DFT results

tetragonal diplatinum silicide; SevenNet-l3i5 (machine-learned potential) (remark: doubtful); formation energy -0.73 eV per atom [experiment: formation enthalpy = -190 kJ/mol, or -0.64 eV/atom (298.15 K, calorimetry)]
hexagonal diamond silicon(10-10) surface (P63/mmc), 9.9 Å film with H-terminated surfaces; PW91; ionization potential 4.64 eV
In3Al3Sb2PAs3 (P31m); PET-OMat-S+D3(BJ) (machine-learned potential); formation energy -0.20 eV per atom
Al4Ga2NP2As3 (Cm); LDA; calculated band gap 0.00 eV